Simulation summary

Calculations on Li₆Rb₅B₁₁O₂₂ (C2, No. 5) (r²SCAN-relaxed geometry) with G0W0@PBE yield a theoretical lowest direct bandgap of 7.67 eV.
Calculations on LaVO4 (P21/c) (on the r2SCAN structure) with B3LYP yield a theoretical lowest direct bandgap of 5.53 eV.
With revPBE+D3, we obtain for BeAlSiO₅H (P2₁/c, No. 14) a theoretical lowest direct bandgap of 5.84 eV.
Calculations on titanium tetrabromide (TiBr₄) (Pa-3, No. 205) with vdW-DF3-opt2 yield a theoretical lowest direct bandgap of 2.58 eV.
With HSEsol, we obtain for Ag₂RbSbS₄ (P3₂21, No. 154) a theoretical lowest direct bandgap of 1.84 eV.
Experiment gives AgF (Fm-3m) a smallest direct gap of 4.63 eV (single crystal, direct transition at zone centre). Calculations on rock-salt silver(I) fluoride with HSEsol yield a theoretical lowest direct bandgap of 2.90 eV.
Experiment gives BiSI (Pnma) a smallest direct gap of 1.63 eV (room-temperature photoluminescence peak). Calculations on demicheleite-(I) (bismuth sulfoiodide) with HSEsol yield a theoretical lowest direct bandgap of 2.47 eV.
With HSE06 with spin-orbit coupling, we obtain for marcasite iron ditelluride (r²SCAN-relaxed geometry) a theoretical lowest direct bandgap of 1.46 eV.
With LAK, we obtain for vacancy-ordered double perovskite rubidium hexabromotellurate (Fm-3m, No. 225) (r2SCAN+rVV10 optimized structure) a theoretical lowest direct bandgap of 2.40 eV.
When CoP2 (P21/c) is measured, the band gap is 0.34 eV (powder, temperature dependence of resistivity). Calculations on CoP2 (P21/c) (on the r2SCAN structure) with CAM-B3LYP yield a theoretical lowest direct bandgap of 3.06 eV.
When SnTe (Fm-3m) is measured, the band gap is 0.3 eV (rock-salt, 0 K, direct). Calculations on rock-salt tin(II) telluride (Fm-3m, No. 225) (r2SCAN+rVV10 optimized structure) with HISS yield a theoretical lowest direct bandgap of 0.26 eV.
When LaGaO3 (Pnma) is measured, the band gap is 4.4 eV. With TASK, we obtain for orthorhombic lanthanum gallate (Pnma, No. 62) (r²SCAN-relaxed geometry) a theoretical lowest direct bandgap of 5.41 eV.
When B4C (icosahedral, R-3m) is measured, the band gap is 2.0 eV. Calculations on boron carbide (B₄C) (Cm, No. 8) with r2SCANh yield a theoretical lowest direct bandgap of 4.12 eV.
As measured, Zn3P2 (P42/nmc) has a band gap of 1.51 eV (300 K). Calculations on tetragonal zinc phosphide (r²SCAN-relaxed geometry) with HSE06 with spin-orbit coupling yield a theoretical lowest direct bandgap of 1.19 eV.
In the lab, SnO2 (P42/mnm) shows a band gap of 3.8 eV (rutile, powder, UV-vis-NIR diffuse reflectance). Calculations on rutile SnO2 (P42/mnm) with r2SCAN+rVV10 yield a theoretical lowest direct bandgap of 1.81 eV.
When CdGeAs2 (I-42d) is measured, the band gap is 0.54 eV (298 K). Calculations on chalcopyrite cadmium germanium arsenide (I-42d, No. 122) with r2SCAN yield a theoretical lowest direct bandgap of 0.06 eV.